r2SCAN with independent particles and HSE06's gap, where absorption reaches 1 per μm predicts that CsB3O5 [P212121, orthorhombic] (on the r2SCAN structure) has a calculated Eg,opt of 7.82 eV. Experimentally, CsB3O5 (P212121) has an optical gap of 7.42 eV (absorption edge).
optB88-vdW gives Ni3Si [Pm-3m, cubic] an elastic stiffness coefficient c33 of 304 GPa, an elastic stiffness coefficient c44 of 120 GPa and an elastic stiffness coefficient c66 of 120 GPa.
HSE06, corrected for spin-orbit coupling gives Pb2O3 [P21/c, monoclinic] an E_f of -0.8 eV atom⁻¹. Experiment gives it a formation enthalpy of -491.7 kJ/mol, or -1.019 eV/atom (298 K).
r²SCAN predicts that HgCr2Se4 [Fd-3m, cubic] has a net spin moment of 0.9 μB/atom. Measurements on HgCr2Se4 (Fd-3m) find a saturation moment per atom of 0.8 μB (spinel).
CAM-B3LYP gives Sr2SnS3F2 [Pnma] (on the r2SCAN structure) a calculated bandgap of 6.0 eV. When Sr2SnS3F2 (orthorhombic) is measured, the band gap is 3.06 eV.
DFT-LDA predicts that pyrite-type SiAs2 has a cell volume per atom of 18 Å3/atom. As measured, it has a volume of 18.21 Å³/atom (diffraction).
r2SCAN+D3 predicts that CsCl-type CsAu [Pm-3m, cubic] has an a of 4.218 Å. Measurements on it find a = 4.263 Å (X-ray diffraction).
DD-RSH-CAM with spin-orbit coupling predicts that ZrSiO4 [I41/amd, tetragonal] (on the r2SCAN structure) has a calculated direct gap Eg^dir of 8.35 eV.
GGA-PBEsol predicts that CeIn3 [Pm-3m] has a cell volume per atom of 25 Å3/atom. When CeIn3 (Pm-3m) is measured, the volume is 25.80 Å³/atom (diffraction).
BEEF-vdW predicts that CsCdAuS2 [Cmme, orthorhombic] has a calculated bandgap of 2.1 eV. In the lab, CsCdAuS2 (orthorhombic) shows a band gap of 3.06 eV.
vdW-DF3-opt2 predicts that BaPd(IO3)4 [P1, triclinic] has a cell volume per atom of 16 Å3/atom. Measurements on it find a volume of 16.60 Å³/atom (293 K, diffraction).
GGA-PBEsol predicts that scheelite-type CaMoO4 [I41/a] has a cell volume per atom of 13 Å3/atom. Experiment gives it a volume of 12.99 Å³/atom (298 K, diffraction).